At the optB88-vdW level, Li5O5Ta (C2/m) (remark: doubtful) shows a hole effective mass (harmonic mean over directions) of 1.911 m₀. At the DFT-PBE level, Ni3PtSi4 (P4mm) shows a theoretical bandgap energy of 0.00 eV. According to optB86b-vdW, AsNb2P3Ta2 (Pmm2) (uniaxially strained by -1.2% along [100]) (remark: doubtful: the k-mesh, or the interpolation on it, may be too coarse) has a mean density of states in a window of roughly ±0.2 eV centred on EF of 0.123 states/eV per atom. According to PET-OMAD-S (machine-learned potential), SnGe (C2/m) has a mean atomic volume of 22.5 A^3/atom. At the PET-OMat-S (machine-learned potential) level, GeNi6Si5 (Pmm2) (-3.6% equibiaxial strain in (001)) shows a mean atomic volume of 11.3 A^3/atom. At the MACE-MPA-0 (machine-learned potential) level, PbSn4SeTe4 (I4/mmm) shows a mean atomic volume of 32.2 A^3/atom. At the DFT (LDA) level, C2Ge5Pb (P3m1) (remark: doubtful: it includes the strain energy of another functional's geometry) shows a formation energy from the elements of 0.62 eV atom⁻¹. At the DFT-PBEsol level, BaO6SrZr2 (Pmm2) (remark: doubtful: it includes the strain energy of another functional's geometry) shows a formation energy from the elements of -3.39 eV atom⁻¹. At the GW (G0W0@PBE) level, GaInN2 (P63mc) (at 8 GPa) shows a theoretical min. direct gap of 1.109 eV. In the lab, In0.5Ga0.5N (alloy, wurtzite, P63mc) shows a band gap of 1.75 eV (film, 295 K, optical absorption). At the DFT-PBEsol level, α-F2Pb shows an average electron effective mass of 0.87 m₀. According to DFT-PBEsol, a sheet of Sb4Se5S (+0.8% uniaxial strain in its plane, at right angles to a shortest lattice vector) has an in-plane strain perpendicular to the loading direction of -0.104 %. At the DFT-PBEsol level, HfNbO8Ti2 (P422) (-2.4% (100) biaxial strain, out-of-plane dimension fixed) (remark: doubtful: the cells may differ in a second way, such as a distortion that only some of them made, so their differences needn't come from the stated change) shows a mean NN distance of 1.904 Å, a shortest Nb nearest-neighbour distance of 2.038 Å and a longest Nb–X distance (X = first-shell neighbor) of 2.165 Å. According to DFT-PBEsol, ReRu (R-3m) has a formation energy from the elements of 0.05 eV atom⁻¹. According to RPBE, HfO5W (Pmn21) (uniaxially strained by -1.5% along [100]) has a mean atomic volume of 14.8 A^3/atom. According to DFT-PBEsol, Ge4NiPd2Pt (Pm) (-3% equibiaxial strain in (001)) has a mean atomic volume of 14.9 A^3/atom. According to DFT-PBE, Lu2MgO4 (I4/mmm) (at 1.5 GPa) has a mean atomic volume of 11.8 A^3/atom.